Computed values

With DFT-r2SCAN, we obtain for Ge_{Sn} in AgCu2Sn [P-6m2] (site fraction 1/8) a lattice constant a of 4.070 Å, a lattice constant c of 4.887 Å, a mean distance from the doped site to its 6 nearest neighbours of 2.502 Å and a change in volume per atom of -1.288 %. With PBE+D3(BJ), we obtain for SbTe [P-3m1] a lattice constant a of 4.290 Å and a lattice constant c of 23.38 Å. In the lab, it shows a = 4.26, c = 23.9 Å (BiSe type). Calculations on LiPtIn2 [Fm-3m] with DFT-PBE yield a lattice constant a of 6.620 Å. With DFT-PBEsol, we obtain for brookite TiO2 [Pbca] a lattice constant a of 5.126 Å, a lattice constant b of 9.174 Å, a lattice constant c of 5.444 Å, a density of 4.145 g/cm³, a mean distance to the nearest neighbour of 1.879 Å and a shortest distance between two atoms of 1.860 Å. As measured, it has a = 5.145, b = 9.184, c = 5.447 Å (diffraction, on the paper's own axes) and a density of 4.11 g/cm³ (brookite). Calculations on rutile germanium dioxide [P4_2/mnm] with DFT-PBEsol yield a lattice constant a of 4.435 Å and a lattice constant c of 2.893 Å. In experiments on it, a = 4.396 Å (298 K, X-ray powder diffraction). Calculations on ZrO2 [Pca21] with DFT-r2SCAN yield a lattice constant a of 5.287 Å, a lattice constant b of 5.076 Å and a lattice constant c of 5.100 Å. Experiment gives it a = 5.26, b = 5.068, c = 5.077 Å (diffraction, on the paper's own axes). Calculations on Si substituting for N in nitratine (NaNO3) [R-3c] (12.5% Si) with DFT-PBEsol yield a lattice constant a of 5.155 Å, a lattice constant c of 16.57 Å, a mean distance from the doped site to its 3 nearest neighbours of 1.573 Å and a change in volume per atom of 2.480 %. Calculations on O substituting for N in δ-WN [P-6m2] (under +0.8% of biaxial strain in the (0001) plane, 25% O) with DFT-PBEsol yield a lattice constant a of 2.866 Å, a lattice constant c of 2.924 Å, a mean distance from the doped site to its 6 nearest neighbours of 2.278 Å and a change in volume per atom of 1.986 %. With DFT-PBEsol, we obtain for BaSrRu2O6 [Amm2] a lattice constant a of 7.446 Å, a lattice constant b of 3.237 Å and a lattice constant c of 10.27 Å. With DFT-PBEsol, we obtain for MgZnSiO4 [Imma] a lattice constant a of 5.704 Å, a lattice constant b of 5.786 Å, a lattice constant c of 8.112 Å, a density of 4.510 g/cm³, a mean distance to the nearest neighbour of 1.786 Å and a mean distance from Si to its 4 nearest neighbours of 1.670 Å. With DFT-PBEsol, we obtain for cesium tetrafluorobromate [Immm] a lattice constant a of 5.598 Å, a lattice constant b of 6.934 Å and a lattice constant c of 12.19 Å. With DFT-PBE, we obtain for zinc-blende CdTe [F-43m] a lattice constant a of 6.618 Å. Experiment gives it a = 6.48 Å (zincblende, 300 K). With DFT-PBEsol, we obtain for Co [Im-3m] a lattice constant a of 2.762 Å, a density of 9.290 g/cm³, a mean distance to the nearest neighbour of 2.392 Å and a mean distance from Co to its 8 nearest neighbours of 2.392 Å. Measurements on Co (Im-3m) find a = 2.82 Å (bcc). Measurements on Co (α) find a density of 8.9 g/cm³ (293 K). Calculations on Al_{Sn} in SnPtSSe3 [Pm] (with 12.5% aluminum) with r2SCAN+D3(BJ) yield a lattice constant a of 5.569 Å, a lattice constant b of 3.734 Å, a lattice constant c of 6.425 Å, a mean distance from the doped site to its 6 nearest neighbours of 2.539 Å and a change in volume per atom of -2.381 %. With PBE+D3(BJ), we obtain for TlGaSSe [P3m1] a lattice constant a of 3.848 Å, a lattice constant c of 15.96 Å, a density of 6.250 g/cm³, a mean distance to the nearest neighbour of 2.537 Å and a mean spacing of the layers of 7.979 Å. Calculations on CaZrGa2Pb2 [Amm2] with DFT-PBE yield a lattice constant a of 4.324 Å, a lattice constant b of 4.375 Å, a lattice constant c of 16.13 Å, a density of 7.456 g/cm³, a mean distance to the nearest neighbour of 2.942 Å and a shortest distance between two atoms of 2.680 Å.